Calculated properties

NiScON (P4/mmm, tetragonal) | r²SCAN shifted to the HSE06 gap | calculated absorption edge offset above E_g 0.45 eV | photon energy at which the direct absorption coefficient reaches 10 μm⁻¹ 3.02 eV | direct absorption coefficient at 589 nm 0.015 per μm | ideal PCE at 0.5 μm absorber thickness (direct transitions only) 11.1 %
Na3AmF8 (I4/mmm, tetragonal) | r²SCAN shifted to the HSE06 gap | refractive index in the long-wavelength limit 1.64 | ε_∞ 2.70 | n(589 nm) 1.71 | long-wavelength refractive-index anisotropy 0.010 | birefringence at 589 nm 0.020 | photon energy at which the direct absorption coefficient reaches 1 μm⁻¹ 3.08 eV
Fe(SeO3)F (P21/c) | r²SCAN+U shifted to the HSE06 gap | photon energy at which the direct absorption coefficient reaches 1 μm⁻¹ 3.76 eV | calculated absorption edge offset above E_g 0.01 eV | photon energy at which the direct absorption coefficient reaches 10 μm⁻¹ 3.85 eV | direct absorption coefficient at 589 nm 0.00 per μm | ideal PCE at 0.5 μm absorber thickness (direct transitions only) 0.4 %
NiIr2F8 (C2/m, monoclinic) | r²SCAN+U | net magnetization 0.0 μ_B/atom
BaAgScSe3 (Pnma) | r²SCAN+rVV10 | band center ε_4p − E_VBM of occupied Se states -2.54 eV
C8H7BrN2 (P2_1/c, monoclinic) | r²SCAN+rVV10 | average Bader volume of C 9.9 Å3 | average Bader volume of H 6.7 Å3 | average Bader volume of N 13.5 Å3 | average Bader volume of Br 35.7 Å3
NdGdS3 (Cmcm) | r²SCAN shifted to the HSE06 gap | refractive index in the long-wavelength limit 2.55 | ε_∞ 6.52 | n(589 nm) 2.77 | long-wavelength refractive-index anisotropy 0.097 | birefringence at 589 nm 0.129 | photon energy at which the direct absorption coefficient reaches 1 μm⁻¹ 2.46 eV
USnBr6 (P-1, triclinic) | r²SCAN+rVV10 shifted to the HSE06 gap | refractive index at 589 nm normal to the ab plane 1.97 | refractive index n at 56° from [100] (λ = 589 nm) 2.07 | RI at 589 nm (vibration direction 26° from b) 2.08
NiAu2Ga2 (P2_1/m, monoclinic) | r2SCAN | elastic stiffness C44 46.3 GPa | elastic stiffness C55 42.8 GPa | elastic stiffness C66 45.9 GPa | elastic stiffness C15 0.2 GPa | elastic stiffness C25 4.6 GPa | elastic stiffness C35 9.8 GPa
Ce2PtGa (Amm2, orthorhombic) | r2SCAN | size of the spin moment per cerium atom with spin-orbit interaction included 0.90 μB
Ni2RhPt (I4/mmm, tetragonal) | r2SCAN | calculated VBM–CBM gap 0.0 eV
Mn2TiS4 (C2/m, monoclinic) | r2SCAN | elastic stiffness C44 16.7 GPa | elastic stiffness C55 44.3 GPa | elastic stiffness C66 37.1 GPa | elastic stiffness C15 4.4 GPa | elastic stiffness C25 0.7 GPa | elastic stiffness C35 13.4 GPa
PbSn(AsO4)2 (C2/m, monoclinic) | r2SCAN | tin 5p occupation number per atom 0.9 | band center ε_5p − E_VBM of occupied Sn states -4.85 eV | arsenic 4s occupation number per atom 0.5 | band center ε_4s − E_VBM of occupied As states -8.44 eV | arsenic 4p occupation number per atom 1.2 | band center ε_4p − E_VBM of occupied As states -4.55 eV
Sr3Pd4Sb4 (Pmmm, orthorhombic) | r²SCAN+rVV10 | bare conduction-electron plasma energy E_p 3.30 eV | smallest eigenvalue of the unscreened plasma frequency tensor 2.96 eV | lowest plasmon frequency 12.74 eV | absorptance averaged over the solar spectrum in the opaque limit 55 % | visible light transmission (VLT) through a 10 nm film 43 % | spectral extent of optical hyperbolicity 0.00 eV
Bi2NiScO6 (Pc, monoclinic) | r²SCAN+U | heat of formation -1.9 eV per atom
Y6Bi2SbTe3 (C2/m, monoclinic) | r²SCAN+rVV10 | elastic stiffness C46 -10.5 GPa
GdHoCu2O2Se2 (P4mm, tetragonal) | r²SCAN shifted to the HSE06 gap | refractive index in the long-wavelength limit 2.61 | ε_∞ 6.81 | n(589 nm) 2.81 | long-wavelength refractive-index anisotropy 0.081 | birefringence at 589 nm 0.136 | photon energy at which the direct absorption coefficient reaches 1 μm⁻¹ 2.44 eV
C20H14Cl2 (P2_1/c, monoclinic) | HSE06 | calculated minimum direct energy gap 3.20 eV | calculated E_gap with SO coupling 3.14 eV
RbNa2CuS2 (I4/mmm, tetragonal) | r²SCAN+rVV10 | heat of formation -1.0 eV per atom
Gd3Bi5O12 (I-43m, cubic) | r2SCAN | gadolinium electric field gradient (V_zz) -18.1 ×10²¹ V/m² | η of the EFG at Gd 0.00 | Gd NQCC (absolute value) 557 MHz | highest Gd NQR frequency 279 MHz
Sr2FeIr (R3m, rhombohedral) | r²SCAN+rVV10 | average Sr Bader charge 0.97 e | average Fe Bader charge -0.08 e | average Ir Bader charge -1.87 e
MgRh4In3 (I4/mmm) | r2SCAN | imaginary part of the dielectric constant due to interband transitions at 3 eV 11 | imaginary part of the dielectric constant due to interband transitions at 5 eV 8.2
C4H10TeS2Br4 (P1, triclinic) | r²SCAN+rVV10 | atomic volume 16 Å³ per atom [lab value: volume = 15.81 Å³/atom (120 K, diffraction)]
BaIn3Bi4 (C2/m) | r²SCAN+rVV10 | atomic volume 33 Å³ per atom